First-principles data

Measurements on InTe (P63/mmc) find a band gap of 2.1 eV (film, 1 layer, scanning tunnelling spectroscopy). Within HSE06, InTe [P6₃/mmc] is found to have a computed energy gap of 1.01 eV.
Within r²SCAN, Ti₅AuSn₃ [Ima2] is found to have a total spin moment M_spin with spin–orbit coupling (SOC) of 0.75 μB per formula unit.
Within r²SCAN, Gd3Mg2Au3Al [Amm2] is found to have a DOS at EF of 0.63 per eV per atom.
Within r²SCAN, Y₂ScAu [Imm2] is found to have a DOS at EF of 0.83 per eV per atom.